DFT-r2SCAN gives Zr3Fe2CoGa3 (P-6) a density of states within about 0.4 eV of the Fermi level of 0.778 states/eV per atom and an energy of mixing from ZrCoGa and ZrFeGa in the P-62m structure of -1.474 meV/atom.

DFT-r2SCAN predicts that the (10-10) surface of Ti2Sn (P63/mmc) (4.1 Å film) has a surface energy of 1.77 J/m².

DFT-HSE06 predicts that Sr3Pt4Zn4 (I-42m) has a density of states within about 0.4 eV of the Fermi level of 0.294 states/eV per atom.

DFT-HSE06 predicts that cubic NaRaIrH6 (F-43m) has an energy of formation of -0.58 eV per atom.

r2SCAN+D3(BJ) gives a neutral gallium self-interstitial (Ga_i) in trigonal In7GaSe8 (P3m1) (48-atom cell, from the pure elements) a defect formation energy of 1.67 eV.

r2SCAN+D3(BJ) gives monoclinic In2Ga2Te5S (Cm) an energy of formation of -0.41 eV per atom.

DFT-PBEsol predicts that Ag3Zn3In (P63/m) has a calculated band gap of 0.00 eV.

DFT-HSE06 predicts that tetragonal NaAlPo2(1 0 1) (I4/mcm) (10.7 Å film) has an ionization potential of 5.15 eV.

DFT-PBEsol gives aluminum-site silicon (SiAl) in hexagonal HfCu2Al (P63/mmc) (1 in 8) a density of states within about 0.4 eV of the Fermi level of 0.344 states/eV per atom.

vdW-DF-cx predicts that the (110) surface of La2Ti2O7 (C2/m) (11.6 Å film) (remark: doubtful: it includes the strain energy of another functional's geometry) has a surface energy of 0.96 J/m².

optB88-vdW predicts that arsenic at a substitutional site (AsRu) in ruthenium (Ru) (1 in 36) (remark: doubtful: it includes the strain energy of another functional's geometry) has a substitution energy of 0.98 eV.

HLE17 gives a neutral Hf vacancy (site 2 of 2) in Hf4C2SiGe (P-6m2) (32-atom cell) a density of states within about 0.4 eV of the Fermi level of 0.323 states/eV per atom.

DFT-r2SCAN gives the (100) surface of Ga5As4Sb (I-4) (9.1 Å film) an electron affinity of 3.68 eV.

r2SCAN+D3(BJ) gives selenium-site arsenic (AsSe) (site 2 of 3) in monoclinic PdNb2Se6 (C2/m) (1 in 30) a lattice constant a of 12.52 Å, a lattice constant b of 3.376 Å, a lattice constant c of 10.43 Å, a mean distance from the doped site to its 3 nearest neighbours of 2.551 Å and a change in volume per atom of -0.244 %.

DFT (LDA) gives a neutral sulfur self-interstitial (S_i) in tetragonal BaCuAsS4 (I-4) (28-atom cell, from the pure elements) (remark: doubtful: it includes the strain energy of another functional's geometry) a defect formation energy of -0.07 eV.

DFT-r2SCAN gives rhombohedral Pd2AuSi4 (R-3m) an energy of formation of -0.15 eV per atom.

DFT-r2SCAN predicts that the (0 1 0) face of orthorhombic dicopper tin trisulfide (Cu2SnS3) (Fdd2) (17.1 Å film) has an ionization potential of 5.02 eV. Experiment gives Cu2SnS3 (Cc) an ionisation energy of 5.18 eV (powder, photoemission yield spectroscopy).

DFT-PBEsol gives tetragonal Ta3Mn(1 1 0) (P4/mmm) (6.6 Å film) a surface energy of 2.95 J/m².

DFT-r2SCAN predicts that trigonal ZrAgAl (P31m) has a density of states within about 0.4 eV of the Fermi level of 0.472 states/eV per atom.

DFT-HSE06 gives tetragonal InAl4N5 (I4/m) a lattice constant a of 6.592 Å, a lattice constant c of 4.211 Å, a density of 5.313 g/cm³, a mean distance to the nearest neighbour of 1.988 Å and a mean distance from In to its 6 nearest neighbours of 2.179 Å.

DFT (LDA) gives trigonal TaNbN2 (P321) a density of states within about 0.4 eV of the Fermi level of 0.140 states/eV per atom.

DFT-HSE06 predicts that orthorhombic EuIrSn2(0 1 0) (Cmcm) (11.0 Å film) has a calculated band gap of 0.00 eV.

PET-MAD-S 1.6 (machine-learned potential) gives tetragonal KAgSe (P4/nmm) an elastic constant C44 of 13.09 GPa, a Poisson's ratio (Hill average) of 0.286, a longitudinal speed of sound in a polycrystal of 3.199 km/s, a transverse speed of sound in a polycrystal of 1.750 km/s and an elastic Debye temperature of 195.7 K.

DFT-PBEsol gives magnesium-site copper (CuMg) in cubic MgFe2 (Fd-3m) (1 in 8) a density of states within about 0.4 eV of the Fermi level of 0.972 states/eV per atom, a spin polarisation near the Fermi level of -18.72 %, a net spin moment of the cell of 26.01 μB and a largest spin moment on one atom of 1.717 μB.